Computed values

crystal  space group  observed  functional  result
Ca2FeCrO5  Pnma  -  HSE06  max abs(m) in Fe atomic spheres 3.74 μB; max abs(m) in Cr atomic spheres 2.37 μB; max abs(m) in O atomic spheres 0.19 μB
SrCa₇Mn₇TiO₂₄  R3m  -  HSE06  max abs(m) in Mn atomic spheres 2.50 μB
Sr₄RhO₆  R3̄c  ordered moment = 0.66 μB (for Rh, at 3 K, by neutron diffraction, on a polycrystal)  HSE06  max abs(m) in Rh atomic spheres 0.59 μB
BiMg₃₀NiO₃₂  Pmmm  -  HSE06  max abs(m) in Ni atomic spheres 0.94 μB